In experiments on VO (Fm-3m), the volume is 8.57 Å³/atom (diffraction).
Task: estimate the HSE06+D3 result for hexagonal vanadium monoxide (VO) (No. 194).
Answer: volume 9.4 Å³/atom

Task: estimate the DFT-PBE result for tetragonal lanthanum molybdenum oxide (La2MoO5) (No. 87).
Answer: volume 15.4 Å³/atom

In experiments on Na3As (P63/mmc), the volume is 25.17 Å³/atom (diffraction).
Q: What does DFT-r2SCAN give for hexagonal sodium arsenide (Na3As) (No. 185)?
A: The volume is 24.7 Å³/atom.

Q: What does DFT-r2SCAN give for rhombohedral scandium tungsten beryllium carbide (Sc2W5Be4C9) (No. 166)?
A: The volume is 9.6 Å³/atom.

Task: estimate the HSEsol result for NaTaSe2 (P63/mmc).
Answer: volume 19.6 Å³/atom

Q: What does DFT-r2SCAN give for monoclinic Sc-In compound ScIn9 (No. 12)?
A: The volume is 25.0 Å³/atom.

Q: What does DFT-PBE give for cubic scandium chromium cobalt carbide (ScCrCo6C) (No. 216)?
A: The volume is 10.9 Å³/atom.

Q: What does r²SCAN+rVV10 give for rhombohedral bismuth sodium titanate (NaBiTi2O6) (No. 146)?
A: The volume is 11.6 Å³/atom.

When BaDy2NiO5 (Immm) is measured, the volume is 13.75 Å³/atom (diffraction).
Task: estimate the r²SCAN+U result for orthorhombic barium dysprosium nickel oxide (BaDy2NiO5) (No. 71).
Answer: volume 13.6 Å³/atom

Q: What does r²SCANh give for Lu2Hf5O13 (P1)?
A: The volume is 11.7 Å³/atom.

In experiments on MnRuAs (P-62m), the volume is 14.76 Å³/atom (diffraction).
Task: estimate the DFT-r2SCAN result for tetragonal manganese ruthenium arsenide (MnRuAs) (No. 129).
Answer: volume 15.9 Å³/atom

Q: What does DFT-r2SCAN give for orthorhombic LiSbS2 (No. 62)?
A: The volume is 22.4 Å³/atom.

Q: What does DFT-r2SCAN give for triclinic barium molybdenum sulfide (Ba4Mo9S22) (No. 2)?
A: The volume is 22.2 Å³/atom.

Q: What does DFT-r2SCAN give for hexagonal Zr-Ga-Al compound Zr5GaAl3 (No. 193)?
A: The volume is 19.9 Å³/atom.

Task: estimate the r²SCAN+rVV10 result for monoclinic potassium hydrogen sulfide (KSH) (No. 11).
Answer: volume 22.4 Å³/atom

Task: estimate the r²SCAN+rVV10 result for monoclinic Na2Sb3F11 (No. 12).
Answer: volume 16.6 Å³/atom

Q: What does DFT-r2SCAN give for tetragonal scandium platinum silicide (ScPt2Si2) (No. 129)?
A: The volume is 16.1 Å³/atom.

Task: estimate the r²SCANh result for tetragonal iron osmium oxide (FeOsO4) (No. 109).
Answer: volume 10.5 Å³/atom

Experimentally, Cs4Hf3Se14 (C2/c) has a volume of 31.74 Å³/atom (153 K, diffraction).
Task: estimate the r²SCAN+rVV10 result for monoclinic cesium hafnium selenide (Cs4Hf3Se14) (No. 15).
Answer: volume 31.7 Å³/atom

Task: estimate the r²SCAN+rVV10 result for orthorhombic Cr2OF5 (No. 43).
Answer: volume 12.6 Å³/atom

In the lab, Hf3N4 (I-43d) shows a volume of 10.75 Å³/atom (diffraction).
Q: What does DFT-r2SCAN give for orthorhombic hafnium(IV) nitride (Hf3N4) (No. 62)?
A: The volume is 12.1 Å³/atom.

Task: estimate the optB86b-vdW result for hexagonal potassium barium antimonide (KBaSb) (No. 194).
Answer: volume 37.8 Å³/atom

Task: estimate the DFT-r2SCAN result for monoclinic lithium dititanate (Li2Ti2O5) (No. 12).
Answer: volume 9.8 Å³/atom

Task: estimate the DFT-r2SCAN result for NbNiPt (Imm2).
Answer: volume 14.4 Å³/atom